First-principles data

We ran r2SCAN+U on VF5 (space group C2221) and found that its computed smallest valence-to-conduction band separation at the same k-point is 3.52 eV.

When NbMnSi (P-62m) is measured, the volume is 14.07 Å³/atom (diffraction). We ran r2SCAN meta-GGA on NbMnSi (space group P-62m) and found that its atomic volume is 14 Å3/atom.

We ran r2SCAN+U on CsAgTiF7 (space group Cmcm) and found that its heat of formation is -2.9 eV/atom.

We ran r2SCAN+U on B2O6RuV (space group R-3) and found that its atomic volume is 9 Å3/atom.

We ran r2SCAN+rVV10 on KTiPSe5 (space group C2/m) and found that its atomic volume is 28 Å3/atom.

When ordered Zr0.5Ti0.5Zn (space group Fm-3m) is calculated with r2SCAN meta-GGA, the computed bandgap energy is 0.0 eV.

We ran r2SCAN meta-GGA on CuF6Fe (space group P312) and found that its crystallographic density D_x is 4.38 g/cc, its E_hull (compound itself excluded from the hull) is 22 meV atom⁻¹ and its cohesive energy (E_coh) is 3.87 eV/atom.

We ran r2SCAN meta-GGA on AlCaLiN2 (space group P21/c) and found that its heat of formation is -1.2 eV/atom.

We ran r2SCAN+rVV10 on tin dichloride (SnCl2) (space group Pmc21) and found that its magnetic moment per atom is 0.0 μB per atom.

We ran r2SCAN+rVV10 on BiLaNa2Te4 (space group C2) and found that its heat of formation is -1.1 eV/atom.

When CuRb3S4Zr (space group C2) is calculated with r2SCAN meta-GGA, the atomic volume is 31 Å3/atom.

When Al5MoTi4 (space group C2/m) is calculated with r2SCAN meta-GGA, the atomic volume is 16 Å3/atom.

Experiment gives TbVO4 (I41/amd) a volume of 13.44 Å³/atom (diffraction). We ran DFT (PBE) on zircon terbium orthovanadate and found that its atomic volume is 14 Å3/atom.

We ran r2SCAN meta-GGA on ClF2Na (space group C2/m) and found that its computed smallest valence-to-conduction band separation at the same k-point is 3.18 eV.

When BaCo2O3 (space group Imm2) is calculated with r2SCAN+U, the computed bandgap energy is 2.6 eV.

When CrNiP8 (space group P-31c) is calculated with DFT (PBE), the heat of formation is -0.3 eV/atom.

When CdPtSr (space group Pnma) is calculated with r2SCAN meta-GGA, the crystallographic density D_x is 9.01 g/cc, the E_hull (compound itself excluded from the hull) is -32 meV atom⁻¹, the cohesive energy (E_coh) is 3.60 eV/atom and the total density of states (TDOS) at E_F is 0.34 per eV per atom.

When Bi2O8SiTe (space group P-1) is calculated with r2SCAN meta-GGA, the heat of formation is -1.6 eV/atom.

We ran r2SCAN+D4 on ClF4P (space group Cmcm) and found that its atomic volume is 16 Å3/atom.

We ran DFT (PBE) on NpRh3Sn2 (space group P6/mmm) and found that its crystallographic density D_x is 10.87 g/cc, its E_hull (compound itself excluded from the hull) is 128 meV atom⁻¹, its cohesive energy (E_coh) is 5.07 eV/atom and its total density of states (TDOS) at E_F is 1.08 per eV per atom.

We ran r2SCAN+rVV10 on BaMg2O8V2 (space group R-3) and found that its heat of formation is -3.0 eV/atom.

We ran r2SCAN meta-GGA on NaBF4 (space group Pmn21) and found that its modulus of elasticity in shear is 12 GPa and its E-modulus is 30 GPa.

When BiCs2F6Tl (space group Fm-3m) is calculated with r2SCAN meta-GGA, the crystallographic density D_x is 5.62 g/cc, the E_hull (compound itself excluded from the hull) is 26 meV atom⁻¹ and the cohesive energy (E_coh) is 3.70 eV/atom.

When RaF2 (space group Fm-3m) is calculated with r2SCAN meta-GGA, the magnetic moment per atom is 0.0 μB per atom.